Simulation summary

With HSE06 hybrid DFT, we obtain for BaCuAgGeS3Se in P1 (at the lattice parameters of SrCuAgGeS3Se) a calculated energy gap of 1.81 eV.
With HSE06 hybrid DFT, we obtain for CaLaAuCu in P3m1 (at the lattice parameters of CaLaIrCu) a calculated energy gap of 0.00 eV.
With B3LYP, we obtain for double perovskite Sr2AlTaO6 in Fm-3m a calculated energy gap of 5.49 eV.
Calculations on Li5InO4 in P2/m with MS-PBEl yield a calculated energy gap of 3.59 eV.
With HSE06 hybrid DFT, we obtain for Zr2InAl in P4/mmm (under biaxial strain of -0.5% in the (100) plane) a calculated energy gap of 0.00 eV.
With GW (G0W0 from r²SCAN), we obtain for Mg5Hg2S6Se in Imm2 a calculated energy gap of 1.87 eV.
Calculations on YHfPt4Al2 in P-6m2 with HSE06 hybrid DFT yield a calculated energy gap of 0.00 eV.
With HSE06 hybrid DFT, we obtain for TaNO in C2/m (-3% uniaxial strain along [001]) a calculated energy gap of 3.43 eV. In the lab, unstrained TaNO (C2/m) shows a band gap of 2.03 eV (powder, optical).
Calculations on Heusler ScPd2In in Fm-3m with r²SCAN+D3(BJ)-ATM yield a calculated energy gap of 0.00 eV.
Calculations on La3YO in Pm-3m (1 GPa) with r2SCAN meta-GGA yield a calculated energy gap of 0.00 eV.
With WC, we obtain for Ba2N2Te in C2/m a calculated energy gap of 0.00 eV.
Calculations on mercury sulfide (HgS) in P63mc with mBJ yield a calculated energy gap of 0.67 eV. When HgS (red, P3121) is measured, the band gap is 2.07 eV.
With r2SCAN meta-GGA, we obtain for SnMo3S5Te3 in P3m1 a calculated energy gap of 0.00 eV.
Calculations on Hg3ZnTe4 in Pm (-3.6% [100] uniaxial strain) with HSE06 hybrid DFT yield a calculated energy gap of 0.54 eV.
Calculations on Ba3Ti2O7 in Fmm2 (5 GPa) with r2SCAN meta-GGA yield a calculated energy gap of 2.48 eV.
Calculations on infinite-layer SrCuO2 in P4/mmm (+6.75% shear strain between [110] and [001]) with DFT (PBEsol) yield a calculated energy gap of 0.00 eV. As measured, SrCuO2 (Cmcm) has an optical gap of 1.42 eV (roughly, for light polarised along the Cu–O chains, at 300 K, by optical absorption and photoreflectance, on a single crystal).